[r²SCAN] PtAu (R-3m): mean atomic volume = 16.3 Å³ per atom
[PET-OMat-S (machine-learned potential)] KScAu2Al2 (Cm): enthalpy of formation = -0.26 eV per atom
[PBE] ordered Si0.25Ge0.75 (P-4m2), (001) biaxial strain, ε = -2% (remark: doubtful: it includes the strain energy of another functional's geometry): energy difference ΔE with respect to the unstrained lattice = 23.92 meV atom⁻¹
[SevenNet-0 (machine-learned potential)] BaPbSn2O6 (Pmm2): bulk modulus = 126 GPa
[HSE06@PBE] AlB7N8 (Cmm2), under uniaxial strain of -1.5% in the [100] direction: computed Eg^dir = 5.483 eV
[r²SCAN] α-Sn: mean atomic volume = 35.4 Å³ per atom [observed: volume 34.19 Å³/atom (diffraction)]
[PBE+D4] α-Si3N4 (P31c): computed Eg^dir = 4.721 eV [observed: optical gap 5.6 eV (powder, diffuse reflectance edge)]
[PBE0] Pb3HfZrTiO9 (P3m1), (0001) biaxial strain, ε = +2%: computed Eg^dir = 4.712 eV
[LAK] Mn3SnN (R-3m), (0001) biaxial strain, ε = +1.5%: average DOS within approximately ±0.4 eV of the Fermi level = 0.379 states/eV per atom, largest local magnetic moment (spin contribution) = 3.489 Bohr magnetons [observed: unstrained Mn3SnN (Pm-3m): ordered moment 2.5 μB (powder, for Mn, 250 K, neutron diffraction)]
[PBE+D3(BJ)] ordered W0.25Mo0.75S2 (P-6m2), (0001) biaxial strain, ε = +1%: energy difference ΔE with respect to the unstrained lattice = 3.052 meV atom⁻¹, average of the two in-plane principal stresses (tension taken as positive) = 2.771 GPa
[PBEsol] CaAg2GeO4 (I-42m) (remark: doubtful): directionally averaged hole effective mass (harmonic mean) = 2.987 m_0
[SevenNet-0+D3(BJ) (machine-learned potential)] ordered YSc0.5Ga0.5N2 (R-3m), -4.5% strain along the [1-100] axis, no transverse cell relaxation: energy difference ΔE with respect to the unstrained lattice = 23.95 meV atom⁻¹, uniaxial tensile stress (negative in compression) = -14.27 GPa
[PBEsol] hcp Fe (P63/mmc): average DOS within approximately ±0.2 eV of the Fermi level = 1.202 states/eV per atom, average electron speed at the Fermi level = 3.758 10⁵ m/s
[PBE] rock-salt InN (Fm-3m): mean atomic volume = 13.1 Å³ per atom [observed: InN (P63mc): volume 15.39 Å³/atom (diffraction)]
[PBEsol] ZrTiSi4 (F222), -2.4% uniaxial strain along [100]: average DOS within approximately ±0.2 eV of the Fermi level = 0.359 states/eV per atom
[PBEsol] BiCoO3 (P4mm), at 6 GPa: mean atomic volume = 10.7 Å³ per atom
[PBEsol] CuPt-ordered In0.5Al0.5P, P = 0.5 GPa: relative volume variation = -0.643 %
[LDA] ordered ZnSe0.5Te0.5 (R3m), ε_biax = +1.5% in the (0001) plane, all other strains zero: lowest q = 0 optical phonon frequency ν_opt (minus sign if imaginary) = 41.49 cm⁻¹
[PBEsol] CuF2, two-dimensional (2D) nanosheet, at the lattice parameters of AgF2 (remark: doubtful): average DOS within approximately ±0.4 eV of the Fermi level = 0.268 states/eV per atom
[PBEsol] HfSnO4 (R-3m): mass density = 9.232 g/cm3, mean nearest-neighbour distance = 2.175 Å, lattice parameter a = 3.523 Å, cell length c = 18.13 Å, average distance from the Sn site to its 8 nearest neighbors = 2.198 Å
[PBEsol] AlTaO4 (Cmmm), ε_biax = +2% in the (100) plane, all other strains zero: energy difference ΔE with respect to the unstrained lattice = 15.03 meV atom⁻¹, average of the two in-plane principal stresses (tension taken as positive) = 11.01 GPa
[PET-OMat-S (machine-learned potential)] SiWO5 (I4mm): mean atomic volume = 15.3 Å³ per atom
[MACE-MPA-0 (machine-learned potential)] CaSnZnO3 (P4mm) (remark: doubtful: it includes the strain energy of another functional's geometry): enthalpy of formation = -1.77 eV per atom
[PET-OMAD-S (machine-learned potential)] ordered Ge0.75Sn0.25 (P-4m2): GH = 28.09 GPa, VRH Young's modulus = 71.89 GPa, elastic constant C11 = 95.96 GPa, elastic constant C12 = 25.52 GPa, elastic constant C13 = 41.78 GPa, elastic constant C33 = 79.34 GPa